{"compound": "C40 chromium disilicide", "system": "Y-on-Cr substitution, 1 out of 9", "method": "MS-B86bl", "remark": "doubtful: it includes the strain energy of another functional's geometry", "ΔE_sub [eV]": 3.40}
{"compound": "Cr2MnV", "space_group": "F-43m, No. 216", "system": "(110) facet, film 4.0 angstroms in thickness", "method": "r²SCAN+rVV10", "remark": "doubtful: the run may have ended in a false, metastable or unconverged electronic or spin state", "electronic density of states near the Fermi level (within about 0.2 eV) [states/eV per atom]": 0.956, "spin polarisation in the vicinity of the Fermi level [%]": -6.71, "largest atomic spin magnetic moment [μ_B]": 3.949}
{"compound": "ordered W0.5Mo0.5Ru3", "space_group": "P-3m1, No. 164", "system": "neutral Mo-on-W antisite, 48-atom supercell", "method": "BLYP", "electronic density of states near the Fermi level (within about 0.4 eV) [states/eV per atom]": 1.010}
{"compound": "OsSbTa", "space_group": "F-43m, No. 216", "method": "PET-MAD-S 1.6+D3(BJ) (machine-learned potential)", "Voigt–Reuss–Hill shear modulus [GPa]": 88.13, "VRH-averaged elastic modulus E [GPa]": 229.6, "C11 [GPa]": 317.4, "C12 [GPa]": 132.2, "C44 [GPa]": 85.28, "Poisson's ratio (Voigt–Reuss–Hill average)": 0.303}
{"compound": "elemental silver (Ag)", "space_group": "Fm-3m, No. 225", "system": "W on a lattice site, 1 out of 27", "method": "DFT-r2SCAN", "lattice parameter along the a axis [angstrom]": 4.101, "average bond length at the dopant site (12 nearest neighbors) [angstrom]": 2.878, "per-atom volume change ΔV/V_0 [%]": -0.173}
{"compound": "Co3Ni4Pt2", "space_group": "C2/m, No. 12", "method": "DFT-HSE06", "remark": "doubtful: the cells may be in different spin or electronic states, so their differences needn't come from the stated change", "electronic density of states near the Fermi level (within about 0.2 eV) [states/eV per atom]": 0.324, "spin polarisation in the vicinity of the Fermi level [%]": -27.91, "largest atomic spin magnetic moment [μ_B]": 2.320}
{"compound": "MgPbS2", "space_group": "R-3m, No. 166", "system": "(11-20) facet, film 5.8 angstroms in thickness", "method": "DFT (LDA)", "CBM depth below vacuum [eV]": 4.31}
{"compound": "half-Heusler MnRhSb", "method": "SevenNet-l3i5 (machine-learned potential)", "atomic volume [Å³/atom]": 19.0, "experimental value": "volume 19.34 Å³/atom (diffraction)"}
{"compound": "Zr3Fe2Rh", "space_group": "P4/mmm", "system": "(101) surface, 12.0 Å film", "method": "DFT-HSE06", "remark": "doubtful: it includes the strain energy of another functional's geometry", "surface energy γ [J/m²]": 1.79}
{"compound": "Fr2Te3", "space_group": "Cmc2_1, No. 36", "system": "(110) facet, film 6.9 angstroms in thickness", "method": "rMS-RPBEl", "remark": "doubtful: it includes the strain energy of another functional's geometry", "surface energy γ [J/m²]": 0.05}
{"compound": "Ag2Ca4GaIn", "space_group": "R-3m, No. 166", "method": "PET-MAD-S 1.6 (machine-learned potential)", "atomic volume [Å³/atom]": 25.7}
{"compound": "Cd6HgS6Te2Zn", "space_group": "P1, No. 1", "method": "DFT-HSE06", "average bond length from Hg to its 4 closest atoms [angstrom]": 2.652}
{"compound": "Au2Ag", "space_group": "Fddd", "system": "Cd substituting for Ag, 1 in 8", "method": "DFT-HSE06", "electronic density of states near the Fermi level (within about 0.4 eV) [states/eV per atom]": 0.246}
{"compound": "magnesium iodide (MgI2)", "space_group": "R-3m, No. 166", "system": "2D form, 2-layer slab", "method": "HISS", "CBM depth below vacuum [eV]": 2.43}
{"compound": "InPb3Zr5", "space_group": "P6_3/mcm, No. 193", "system": "Sn-on-In substitution, 1 out of 4", "method": "r²SCAN+SOC", "remark": "doubtful: it includes the strain energy of another functional's geometry", "ΔE_sub [eV]": -0.46}
{"compound": "CsF6MgMnRb", "space_group": "Pmmm, No. 47", "method": "DFT-r2SCAN", "remark": "doubtful", "effective mass of electrons [m₀]": 3.49}
{"compound": "ScBr3", "system": "sheet", "method": "DFT-HSE06", "valence band maximum below the vacuum level [eV]": 8.12}
{"compound": "MoSe8VW2", "space_group": "Pmm2, No. 25", "system": "neutral W monovacancy (site 2 of 2), relative to the pure elements, supercell of 24 atoms", "method": "DFT-HSE06", "remark": "doubtful: it includes the strain energy of another functional's geometry", "energy of formation [eV]": 5.66}
{"compound": "BCo4U", "space_group": "P6/mmm, No. 191", "system": "S-on-B substitution, 16.7% S doping", "method": "DFT-PBEsol", "remark": "doubtful", "electronic density of states near the Fermi level (within about 0.4 eV) [states/eV per atom]": 1.259, "spin polarisation in the vicinity of the Fermi level [%]": -34.27, "net spin magnetic moment per cell [μ_B]": 4.232, "largest atomic spin magnetic moment [μ_B]": 1.121}
{"compound": "Cu2HgSnS4", "space_group": "I-42m", "system": "As substituting for Hg, 1 in 4", "method": "DFT-r2SCAN", "lattice parameter along the a axis [angstrom]": 5.646, "lattice constant c [angstrom]": 10.75, "average bond length at the dopant site (4 nearest neighbors) [angstrom]": 2.513, "per-atom volume change ΔV/V_0 [%]": 0.420}
{"compound": "Ag5In4", "space_group": "P-1, No. 2", "method": "PET-OMAD-S (machine-learned potential)", "remark": "doubtful", "E_form [eV/atom]": -0.02}
{"compound": "CuInY", "space_group": "P-62m, No. 189", "system": "(10-10) facet, film 12.9 angstroms in thickness", "method": "DFT-HSE06", "calculated VBM–CBM gap [eV]": 0.00}
{"compound": "La3Ru2Sn7", "space_group": "P2/m, No. 10", "system": "Al-on-Sn substitution (site 2 of 4), 1 out of 14", "method": "DFT-r2SCAN", "lattice parameter along the a axis [angstrom]": 4.697, "lattice constant b [angstrom]": 4.722, "lattice constant c [angstrom]": 14.10, "average distance from the dopant site to its nearest neighbor [angstrom]": 2.399, "per-atom volume change ΔV/V_0 [%]": -0.943}
{"compound": "RhAuGa3", "space_group": "C2/m", "system": "(110) surface, 13.1 Å film", "method": "DFT-PBEsol", "calculated VBM–CBM gap [eV]": 0.00}